Calculations on CaZnSbF [P4/nmm, tetragonal] with DFT-PBEsol yield an elastic constant C44 of 5.53 GPa and a longitudinal speed of sound in a polycrystal of 3.792 km/s.
With DFT (r2SCAN), we obtain for LiAg [P-6m2] (on the lattice of LiPt) a resistivity times mean free path, ρλ (in the basal plane) of 7.823 10⁻¹⁶ Ω m² and a resistivity times mean free path, ρλ (along c) of 9.695 10⁻¹⁶ Ω m².
With DFT (r2SCAN), we obtain for ordered Sc0.5Al0.5N [P4/nmm, tetragonal] (+1.6% biaxial strain parallel to (001)) a theoretical smallest direct gap of 0.640 eV.
Calculations on Ti2MoCN2 [P3m1, trigonal] with DFT-PBE yield a density of states within about 0.2 eV of the Fermi level of 0.464 states/eV per atom.
With LAK, we obtain for vacancy-ordered double perovskite caesium zirconium chloride a volume of 31.2 Å³/atom. As measured, it has a volume of 31.31 Å³/atom (diffraction).
With DFT-PBE, we obtain for AlB2-type lutetium diboride a density of states within about 0.2 eV of the Fermi level of 0.289 states/eV per atom, a mean Fermi velocity of 6.827 10⁵ m/s, a Drude plasma energy (mean over directions) of 5.748 eV, a Drude plasma energy (in the basal plane) of 5.824 eV, a Drude plasma energy (along c) of 5.593 eV and a resistivity times mean free path, ρλ (mean over directions) of 10.54 10⁻¹⁶ Ω m².
With DFT-PBEsol, we obtain for YLi2B2C [I4/mmm] a bulk modulus of 82 GPa.
With DFT-PBEsol, we obtain for delafossite ScCuO2 [R-3m, rhombohedral] (under an applied pressure of 5 GPa) a lowest optical phonon at the zone centre (negative if imaginary) of 128.9 cm⁻¹.
Calculations on A15 Ti3Pt with DFT (LDA) yield a volume of 15.0 Å³/atom. When Ti3Pt (Pm-3n) is measured, the volume is 15.91 Å³/atom (diffraction).
With DFT (LDA), we obtain for xenotime YPO4 [I41/amd] a volume of 11.5 Å³/atom. Experiment gives it a volume of 11.87 Å³/atom (diffraction).
Calculations on α′-Ag3In [Pm-3m, cubic] (under an applied pressure of 5 GPa) with r²SCAN+D3(BJ) yield a volume of 17.2 Å³/atom. Measurements on Ag3In (Pm-3m) at ambient pressure find a volume of 17.79 Å³/atom (diffraction).
Calculations on Ti2NbCN2 [I4/mmm, tetragonal] (fixed Ti2HfCN2 cell) with DFT-PBEsol yield a theoretical band gap of 0.00 eV.